formula & space group & system & observed & method & remark & result \\
\hline
tetragonal ordered Hf$_{0.5}$Zr$_{0.5}$SiO$_4$ & I$\bar{4}$m2 & +3% (001) biaxial strain & - & MACE-MPA-0 (machine-learned potential) & - & wavenumber of the lowest-lying optical phonon at the Brillouin zone centre (negative if imaginary) 155.9 cm-1 \\
B2 RuTa & Pm$\bar{3}$m & - & volume = 16.19 Å³/atom (diffraction) & PET-OMAD-S (machine-learned potential) & - & volume 15.5 A^3/atom \\
cubic tricesium hexafluoroaluminate & - & -0.5% strain applied along the [110] axis & - & DFT (PBEsol) & - & E$_{strained}$ − E$_{unstrained}$ 0.047 meV/atom; uniaxial stress (tension positive) -0.073 GPa \\
tetragonal ordered InP$_{0.5}$As$_{0.5}$ & P$\bar{4}$m2 & - & - & r2SCAN meta-GGA & - & volume 27.1 A^3/atom \\
tetragonal NiRu & P4/mmm & - & - & revPBE & - & wavenumber of the lowest-lying optical phonon at the Brillouin zone centre (negative if imaginary) 172.4 cm-1 \\
NaBiSn2O6 & P4mm & at 1.5 GPa & - & DFT (PBE) & - & volume 13.8 A^3/atom \\
H$_3$OBr & - & two-dimensional (2D) nanosheet & - & DFT (PBE) & doubtful & thickness d from the bottommost to the topmost atom 3.131 angstrom \\
hexagonal Cu$_2$OSe & P$\bar{6}$m2 & - & - & DFT (PBEsol) & - & largest single-site spin moment (m$_{max}$) 0.141 μ_B \\